Computed values

At the PBEsol+D3(BJ) level, Zn2PCl (space group I-42d) shows a mean atomic volume of 20.7 Å^3/atom.

According to SevenNet-l3i5 (machine-learned potential), BaMoFeP₂ (space group I4̄m2) has a mean atomic volume of 20.5 Å^3/atom.

At the MACE-MPA-0 (machine-learned potential) level, Ti₅Ga₃ (space group I4/mcm) shows a mean atomic volume of 16.1 Å^3/atom. As measured, Ti5Ga3 (P63/mcm) has a volume of 16.55 Å³/atom (diffraction).

According to EAM (force field), Ag3Cu7 (space group P4/mmm) (remark: doubtful: it relaxed to a cell whose proportions differ from the given one's by over 8%) has a mean atomic volume of 13.9 Å^3/atom.

At the r2SCAN level, ScCoP (space group Pnma) shows a mean atomic volume of 13.5 Å^3/atom.

According to PBEsol, KAg3F6 (space group Cmmm) has a mean atomic volume of 16.3 Å^3/atom.

According to PET-MAD-S 1.6 (machine-learned potential), Cu3Si (space group Pm-3m) has a mean atomic volume of 11.7 Å^3/atom.

According to PBEsol, zirconium germanate (space group P4/nbm) has a mean atomic volume of 10.3 Å^3/atom. In the lab, ZrGeO4 (I41/a) shows a volume of 10.41 Å³/atom (diffraction).

At the rVV10 level, TaNiTe₂ (space group Pmna) shows a mean atomic volume of 23.5 Å^3/atom.

According to r2SCAN, ordered Ga₀.₈Al₀.₂Sb (space group I4̄m2) has a mean atomic volume of 29.0 Å^3/atom.

According to PET-OMat-S (machine-learned potential), NpAsTe (space group P4/nmm) has a mean atomic volume of 25.3 Å^3/atom.

At the r2SCAN level, Ti₂Si (space group I4/mcm) shows a mean atomic volume of 15.4 Å^3/atom.

At the r2SCAN+SOC level, ceria (cerium(IV) oxide) shows a mean atomic volume of 13.4 Å^3/atom. As measured, CeO2 (Fm-3m) has a volume of 13.19 Å³/atom (295 K, diffraction).

At the SCAN level, ordered FeSi₁.₂₅Ge₀.₇₅ (space group C2) shows a mean atomic volume of 15.0 Å^3/atom.

At the SevenNet-0 (machine-learned potential) level, Sr₂LaLuF₁₀ (space group C2) shows a mean atomic volume of 14.6 Å^3/atom.

At the PET-OMat-S (machine-learned potential) level, V3S4 (space group C2/m) (remark: not the ground state) shows a mean atomic volume of 15.5 Å^3/atom. When it is measured, the volume is 15.62 Å³/atom (diffraction).